## Hf₅ZrN₆ (space group P6̄m2), under biaxial strain of -2.4% in the (112̄0) plane
DFT-PBE results
strain perpendicular to the (112̄0) plane: 1.340 %

## B2 MnPd
DFT-PBE results
remark: not the ground state
mean density of states in a window of roughly ±0.2 eV centred on EF: 0.562 states/eV per atom
spin polarisation near the Fermi level: -51.47 %
largest single-site spin moment (m_max): 3.845 Bohr magnetons
experiment: MnPd (CuAuI type, P4/mmm): ordered moment = 4.4 μB (for Mn, 298 K, neutron diffraction)

## ordered Hf₀.₅Zr₀.₅N (space group P6̄m2)
PET-OMat-S (machine-learned potential) results
mean atomic volume: 11.9 A^3/atom

## PdFeZn₂ (space group P4/mmm)
DFT-PBE results
formation energy per atom: -0.21 eV per atom

## CePbGa2O6 (space group R32)
DFT-PBE results
harmonic mean of the directional hole effective masses: 1.861 mₑ

## NiAuMg₂ (space group P4/mmm), under biaxial strain of +0.5% in the (110) plane
revPBE results
mean density of states in a window of roughly ±0.2 eV centred on EF: 0.455 states/eV per atom
mean Fermi velocity ⟨vF⟩: 6.645 10⁵ m/s

## anatase titania (space group I4₁/amd), under biaxial strain of +1.5% in the (001) plane
DFT-PBE results
E_strained − E_unstrained: 4.301 meV per atom
mean biaxial stress (tension positive): 3.961 GPa

## CaMg₂As₂ (space group P3̄m1)
DFT-PBEsol results
mean atomic volume: 22.9 A^3/atom
experiment: volume = 23.26 Å³/atom (diffraction)

## AuIn₂ (space group P3̄m1)
LAK results
remark: doubtful: it includes the strain energy of another functional's geometry
formation energy per atom: -0.10 eV per atom
experiment: AuIn2 (Fm-3m): formation enthalpy = -18 kcal/mol (298.15 K)

## CuCoF₃ (space group R3̄c)
PBE+U results
formation energy per atom: -1.81 eV per atom

## Er₃Tb₅Co₂Pb₂ (space group F4̄3m)
DFT-PBE results
lattice constant a: 13.60 angstrom

## wurtzite aluminum antimonide (space group P6₃mc)
DFT-PBEsol results
B0: 54 GPa
experiment: AlSb (zincblende, F-43m): bulk modulus = 57 GPa (EDXD)

## InGaSe2 (space group P4/mmm), +4.5% biaxial strain in the (001) plane
vdW-DF-cx results
calculated bandgap energy: 0.00 eV

## MoPt2 (space group Immm)
DFT (LDA) results
mean density of states in a window of roughly ±0.2 eV centred on EF: 0.606 states/eV per atom
mean Fermi velocity ⟨vF⟩: 5.324 10⁵ m/s

## ScIn2GaO6 (space group R3)
DFT-PBE results
me*: 0.28 mₑ

## CaAl₂HfO₆ (space group I4̄2m)
DFT-PBEsol results
mean atomic volume: 9.7 A^3/atom

## TaW (space group Cmme), +1% biaxial strain in the (100) plane, other dimensions held
DFT-r2SCAN results
average nearest-neighbour interatomic distance: 2.755 angstrom
shortest bond length from Ta to its first coordination sphere: 2.800 angstrom
longest center-to-vertex distance in the Ta coordination polyhedron: 3.351 angstrom

## wurtzite indium(III) phosphide (space group P6₃mc)
PBE+D3(BJ) results
remark: without LO-TO splitting
highest-frequency Γ mode without LO–TO splitting: 328 cm^-1
experiment: InP (zinc blende, F-43m): highest zone-centre phonon = 305 cm⁻¹ (single crystal, 300 K, Raman scattering)

## AgGaSeTe, two-dimensional structure, using the InGaSeTe cell parameters
rSCAN results
remark: doubtful
work function: 4.89 eV

## La₂Au₃Sb (space group Pmm2), under biaxial strain of +1% in the (001) plane
PET-MAD-S 1.6 (machine-learned potential) results
mean atomic volume: 25.8 A^3/atom

## Sn₃SSe₅ (space group P3m1)
PBE+D3 results
remark: doubtful: it includes the strain energy of another functional's geometry
formation energy per atom: -0.34 eV per atom

## Ag2TaNbO6 (space group R-3)
mBJ results
calculated Eg^dir: 1.745 eV

## Ta₃W₂C₅ (space group R3̄m), +3% equibiaxial strain in (0001), other strain components zero
DFT-r2SCAN results
remark: doubtful
mean density of states in a window of roughly ±0.2 eV centred on EF: 0.365 states/eV per atom

## CaTiCo10 (space group P6/mmm)
DFT-PBE results
remark: doubtful
net spin moment: 1.22 Bohr magnetons per atom